Within LDA, Nb3MoS7Se (P3m1) is found to have a computed band-gap energy of 0.00 eV.

dicobalt silicide (Fm-3m) was studied in PBE (remark: without LO-TO splitting), where its ω_max(Γ) equals 414 cm⁻¹.

calcite calcium carbonate (+2.25% shear, axes [1-100] and [0001]) was studied in PBEsol (remark: doubtful), where its effective mass of electrons equals 1.73 m_0.

Ta4GeC3 (P-43m) was studied in PET-OMat-S (machine-learned potential) (remark: without LO-TO splitting), where its ω_max(Γ) equals 654 cm⁻¹.

Within PBEsol, wurtzite magnesium oxide (at p = 6 GPa) is found to have a V/N of 10.6 Å^3/atom. Measurements on MgO (Fm-3m) at ambient pressure find a volume of 9.34 Å³/atom (296 K, diffraction).

Within MACE-MPA-0 (machine-learned potential), Cd2Zn3SeTe4 (R3m) (remark: without LO-TO splitting) is found to have an ω_max(Γ) of 181 cm⁻¹.

tausonite (strontium titanate) (+1.5% biaxial (001) strain at constant perpendicular cell length) was studied in PBE, where its avg. NN distance rNN equals 2.150 Å, its shortest Sr–neighbor distance in the first coordination shell equals 2.808 Å and its distance from Sr to its farthest first-shell neighbor equals 2.829 Å.

Within r2SCAN, the yttrium titanium oxide Y3TiO6 (P-62m) (+2% biaxial (0001) strain at constant perpendicular cell length) is found to have a net magnetization of 0.08 μB per atom.

Within PBEsol, PNbS4 (I-4) is found to have a V/N of 24.6 Å^3/atom.

Within GFN1-xTB (tight binding), GaIn4P4As (R3m) is found to have a Hill-averaged shear modulus GH of 24.20 GPa, an E_VRH of 64.67 GPa, a C11 of 100.1 GPa, a C12 of 48.11 GPa, a C13 of 44.70 GPa and a C33 of 117.5 GPa.

Within PET-OMAD-S (machine-learned potential), In2PAs (P3m1) (remark: without LO-TO splitting) is found to have an ω_max(Γ) of 297 cm⁻¹.

VWSe2Te2 (P3m1) was studied in PBE+D3(BJ), where its average DOS within approximately ±0.2 eV of the Fermi level equals 0.269 states/eV per atom, its DOS spin polarization near EF equals -36.48 % and its largest on-site spin moment equals 0.765 μB.

Within r2SCAN, Pb2SeTe (Pm) (-3% (010) biaxial strain) (remark: doubtful) is found to have an E_strained − E_unstrained of 15.47 meV/atom.

Within PBEsol, the gold tin antimonide AuSn8Sb (C222) (-1.5% (001) biaxial strain) is found to have an average DOS within approximately ±0.2 eV of the Fermi level of 0.493 states/eV per atom, an E_strained − E_unstrained of 2.630 meV/atom and a mean in-plane normal stress in the tension-positive convention of -0.970 GPa.

Within r2SCAN, LaTiNO2 (Pmma) (at p = 10 GPa) is found to have an effective mass of electrons of 0.47 m_0.

cesium silver indium chloride double perovskite (Fm-3m) was studied in HSE06, where its computed smallest direct gap equals 2.437 eV.

the strontium scandium niobium oxide Sr4ScNbO8 (C2/m) (uniaxial strain ε = -0.5% along [010]) was studied in PET-OMAD-S (machine-learned potential), where its E_strained − E_unstrained equals 0.282 meV/atom and its uniaxial stress (tension positive) equals -1.221 GPa.

Within PBE, the cesium sodium selenide Cs5NaSe3 (P-62m) is found to have an effective mass of electrons of 0.31 m_0.

Cd2STe (Cm) was studied in SevenNet-0 (machine-learned potential), where its heat of formation equals -0.53 eV atom⁻¹.

A sheet of GeS2 (-1.5% uniaxial strain in its plane, at right angles to a shortest lattice vector) was studied in PBEsol, where its ionization energy equals 5.44 eV.

In2SeS (R3m) (+1.5% (0001) biaxial strain) was studied in PET-OMAD-S+D3(BJ) (machine-learned potential), where its V/N equals 26.4 Å^3/atom.

Within PBE, Ga2AlAs2Sb (Cm) (+1.5% shear, axes [001] and [010]) is found to have an avg. NN distance rNN of 2.522 Å, a shortest Al–neighbor distance in the first coordination shell of 2.481 Å and a distance from Al to its farthest first-shell neighbor of 2.683 Å.

Within PBE, ZnTiPt2 (Fm-3m) is found to have a density of 13.64 g/cc, an avg. NN distance rNN of 2.710 Å, an a-axis length of 6.259 Å and an average Zn-site bond length (8 nearest neighbors) of 2.710 Å.

Within LDA, a 2D slab of SnGeSSe3 is found to have a computed band-gap energy of 0.19 eV.